1. orthorhombic BaCd$_{2}$S$_{3}$ (Cmmm, no. 65): AM05 wavenumber of the lowest-lying optical phonon at the Brillouin zone centre (negative if imaginary) -35.32 cm-1
2. rock-salt scandium nitride: DFT (LDA) (remark: without LO-TO splitting) ω$_{max}$(Γ) 318 cm-1 [observed: ScN (Fm-3m): highest zone-centre phonon = 340.7 cm⁻¹ (film, spectroscopic ellipsometry)]